* Mn4Fe10O21 (C2/c): r²SCAN+U net magnetization 0.00 Bohr magnetons per atom
* AgSiTe2 (P21/c): r²SCAN+rVV10 theoretical density 5.28 g/cm3, energy relative to competing phases 3 meV atom⁻¹, E_coh 3.34 eV/atom
* monoclinic VBaSe4 (P21/c): DFT-r2SCAN E_f -1.17 eV/atom
* monoclinic MoMn3N4 (C2/m): DFT-r2SCAN V/N 9.6 A^3/atom
* SrY3HfN5 (R3m): DFT-r2SCAN E_f -1.77 eV/atom
* monoclinic NbPtLaO6 (P21/c): DFT-HSE06 calculated smallest direct gap 3.08 eV, theoretical density 7.57 g/cm3
* hexagonal Ni6Co (P-6m2): DFT-r2SCAN E_f 0.22 eV/atom
* AgGaSn2Bi4 (Cm): r²SCAN+rVV10 E_f 0.02 eV/atom
* orthorhombic Al2Ge3N4 (Pca21): DFT-r2SCAN theoretical density 4.55 g/cm3, energy relative to competing phases 101 meV atom⁻¹, E_coh 4.91 eV/atom
* rutile MnF2: r²SCAN+U fit to orders width of the magnon spectrum from mapping the energies of magnetic orders onto a spin model 9 meV, Curie-Weiss temperature from energy mapping -65 K, magnon velocity vm by energy-mapping analysis 2.6 km s⁻¹, Néel temperature in the mean-field approximation from a fit to the energies of magnetic configurations 77 K; vs measured: Curie-Weiss temperature -80 K (approximate, magnetic susceptibility)
* orthorhombic Fe2O3 (Pna21): r²SCAN+U+rVV10 E_f -1.68 eV/atom; vs measured: formation enthalpy -797.9 kJ/mol (acid solution calorimetry)
* (131)-oriented orthorhombic K6OSe2 surface (Cmce): DFT-r2SCAN ionization energy 2.14 eV
* monoclinic TiCa2Se4 (P2/c): DFT-r2SCAN E_f -1.82 eV/atom
* orthorhombic ScFeGeSe5 (Pmn21): r²SCAN+rVV10 calculated smallest direct gap 0.52 eV
* La4Cu3WO12 (P63/mmc): r²SCAN+U (remark: the magnetic order is undecided) maximum on-site magnetic moment 0.63 μ_B, spontaneous magnetization 0.04 T, energy gain of the FM state over the most stable alternative spin configuration -39 meV per magnetic atom
* MnTiO4 (I41md): r²SCAN+U V/N 9.9 A^3/atom
* rhombohedral GaCdNb3Ti3 (R3): r²SCAN+rVV10 rigidity modulus 55 GPa, tensile modulus 147 GPa
* MnGaB (Cmcm): DFT-r2SCAN theoretical density 6.53 g/cm3, energy relative to competing phases 65 meV atom⁻¹, E_coh 4.33 eV/atom, electronic DOS g(EF) 0.34 per eV per atom
* BaAu2NbS4 (P1): DFT-r2SCAN energy relative to competing phases 48 meV atom⁻¹, electronic DOS g(EF) 0.11 per eV per atom
* Mn(N2H4)(SO4) (Pccn): DFT-r2SCAN rigidity modulus 24 GPa, tensile modulus 59 GPa
* Mn2Fe2O7 (Fd-3m): DFT-r2SCAN spin-spiral stabilization energy relative to the most stable collinear configuration 0.0 meV per magnetic atom, magnitude of the spin-spiral wave vector q 0 ° per nm, departure from collinearity between the closest mutually rotated neighbouring moments in the spiral 0.00 °, portion of the energy cost of twisting the magnetic order offset by frustrated couplings 20 %
* CaFeO2 (I41/amd): r²SCAN+U theoretical density 4.43 g/cm3, energy relative to competing phases 25 meV atom⁻¹
* rhombohedral RuFe3Y2 (R-3m): DFT-PBEsol calculated band gap Eg 0.00 eV
* (010)-oriented monoclinic Rb3SiTe3 surface (C2/m): DFT-r2SCAN surface energy per unit area 0.22 J m⁻²
* tetragonal Ag5CsTe3 (P42/mnm): HSEsol net magnetization 0.00 Bohr magnetons per atom
* Zr3O (P-31m): DFT-r2SCAN bulk elastic modulus 141 GPa
* orthorhombic InY3BaSi2 (Pmc21): DFT-PBEsol net magnetization 0.00 Bohr magnetons per atom
* cubic Ti3AlTbCa3O12 (Ia-3): B3LYP V/N 13.0 A^3/atom
* MgTa2O5 (Cmc21): DFT-r2SCAN E_f -2.93 eV/atom
* ScGaSiO5 (P4mm): DFT-r2SCAN net magnetization 0.00 Bohr magnetons per atom
* tetragonal PdCo4S5 (I-4), double counting: fixed, bands: pbesol, kelvin: 300: PBEsol+DMFT at 300 K with a fixed double counting magnetic-ion share of the DMFT DOS at the gap edge where that share is smaller (0 if gapless or if a wide band sets the gap) 0.00 %
* hexagonal Ti5Si3C (P63/mcm): DFT-r2SCAN E_f -0.87 eV/atom